DFT results

## In (Fm-3m)
PBEsol+D3(BJ) results
volume: 24.0 Å³/atom
lab value: In (I4/mmm): volume = 25.49 Å³/atom (diffraction)

## ordered In0.5Ga0.5N (P-4m2, no. 115), (001)-plane biaxial strain: +1%
DFT (LDA) results
volume: 13.2 Å³/atom

## Co2 Ga1 Sn1 (P4/mmm, no. 123)
SevenNet-l3i5 (machine-learned potential) results
remark: doubtful: it relaxed to a cell whose proportions differ from the given one's by over 8%
volume: 13.8 Å³/atom

## GaAlBP3 (P3m1)
DFT-PBEsol results
volume: 17.3 Å³/atom

## defect chalcopyrite CdGa2Se4 (I-4), -1% biaxial strain in the (110) plane
SevenNet-l3i5+D3(BJ) (machine-learned potential) results
volume: 25.3 Å³/atom
lab value: unstrained CdGa2Se4 (I-4): volume = 25.28 Å³/atom (diffraction)

## Cu2 Ir1 Pt1 (R3m, no. 160)
optB88-vdW results
volume: 13.8 Å³/atom

## Co3 Fe4 Ni1 (Cmmm, no. 65)
MEAM (force field) results
volume: 11.6 Å³/atom

## Co1 Fe1 Ni1 (Amm2, no. 38), (001)-plane biaxial strain: -1.5%
EAM (force field) results
volume: 11.0 Å³/atom